rSCAN run on O8 Pb1 Si2 Sn1 [Pm] finished: electron effective mass m* = 0.32 m0
GGA-PBEsol run on Zr2Ti2NbN5 [C2/m] finished: minimum nearest-neighbour distance = 2.108 Å
PW91 run on Ge1 Si1 Sn2(11-20) surface [R3m], H-terminated 4.2 Å slab (remark: doubtful: it includes the strain energy of another functional's geometry) finished: γ (relative to bulk and molecular H2) = 0.193 J/m2
GGA-PBE run on Ni1 Pd1 Si2 [Pmc2_1] finished: average volume per atom = 13.6 Å3/atom
GGA-PBEsol run on C1 Ge3(11-20) surface [R3m], slab thickness = 7.3 Å (remark: doubtful: it includes the strain energy of another functional's geometry) finished: surface energy = 0.74 J/m2
GGA-PBEsol run on Ca1 In1 Sb1 [R3m] (remark: doubtful) finished: electronic density of states near the Fermi level (within about 0.4 eV) = 0.155 states/eV per atom
r²SCAN+D3(BJ) run on Sb2 Se1 Te2 [R3m], 2D form, layer number N = 1 finished: enthalpy of formation = -0.10 eV/atom
GGA-PBE run on Cd1 Hg1 Te3 Zn1 [Cm] (remark: without LO-TO splitting) finished: ω_max(Γ) = 162 cm-1
optB88-vdW run on Al4 As5 Ga1(010) surface [Cm], slab thickness = 4.0 Å (remark: doubtful: it includes the strain energy of another functional's geometry) finished: surface energy = 0.71 J/m2
rVV10 run on Hf1 Li2 O3(100) surface [C2/m], slab thickness = 14.0 Å finished: electron affinity χ = 1.91 eV
GGA-PBEsol run on Al1 In1 N2(11-20) surface [P3m1], slab thickness = 9.9 Å finished: surface energy = 1.50 J/m2
LAK run on O5 Sn2 Zn1(001) surface [Cmcm], slab thickness = 10.4 Å finished: electron affinity χ = 5.72 eV
DFT-LDA run on 4H-SnS2, 2D form, layer number N = 1 finished: electron affinity χ = 5.75 eV [experiment: SnS2 (P-3m1): electron affinity = 4.16 eV (single crystal, 300 K, slight surface contamination, possible band bending, XPS and IPES)]
DFT-LDA run on TaSiC2 [P3m1], Sb substituting for Si (site 3 of 3), 1 in 9 finished: electronic density of states near the Fermi level (within about 0.4 eV) = 0.362 states/eV per atom
r²SCAN run on CoTi, (110) film, about 8 Å thick, with Zr for the outermost Ti finished: work function φ = 3.53 eV
PW91 run on Ag1 Cd1(110) surface [Pm-3m], slab thickness = 11.7 Å (remark: doubtful) finished: electronic density of states near the Fermi level (within about 0.2 eV) = 0.361 states/eV per atom
PBE+D3(BJ) run on I1 P1 Zr1 [P3m1], 2D form, layer number N = 1 finished: calculated band gap = 1.63 eV
GGA-PBE run on Mg2Ti3SnO10 [Cm] (remark: doubtful) finished: harmonic mean of the directional hole effective masses = 1.139 m0
GGA-PBEsol run on CuPt-ordered In2AsSb finished: average volume per atom = 31.4 Å3/atom
PBE+D3(BJ) run on Mo4 S4 Se3 Te1 [P3m1], In substituting for Mo (site 1 of 4), sublattice concentration 1/12 finished: a = 3.246 Å, c = 25.33 Å, mean distance between the dopant and its 6 nearest neighbours = 2.839 Å, lattice volume change on a per-atom basis = 1.701 %
HSE06@PBE run on Bi3 S3 Sb1 Te3 [Pm] finished: calculated min. direct gap = 0.473 eV
GGA-PBE run on Al1 Ga1 P2(100) surface [Pmn2_1], slab thickness = 7.7 Å (remark: doubtful: it includes the strain energy of another functional's geometry) finished: surface energy = 0.76 J/m2
GGA-PBEsol run on C15 LaPt2 [Fd-3m] finished: average volume per atom = 19.4 Å3/atom [experiment: volume = 19.63 Å³/atom (diffraction)]
PBEsol+D3(BJ) run on Ge-IV(110) surface, H-terminated 4.9 Å slab finished: ionization energy = 4.79 eV